Calculated properties

Ga<sub>2</sub>SeS (P-6m2, #187) by PBE+D3(BJ) (remark: doubtful) -> mean high-frequency relative permittivity 7.306, long-wavelength index of refraction (isotropic average) 2.703 [experimental value: Ga2SeS (alloy, P63/mmc): electronic permittivity = 6.21 (single-oscillator fit of optical refractive index)]
Ga<sub>4</sub>N<sub>3</sub>Cl<sub>3</sub>, 2D form by LDA -> electron band mass 0.37 mₑ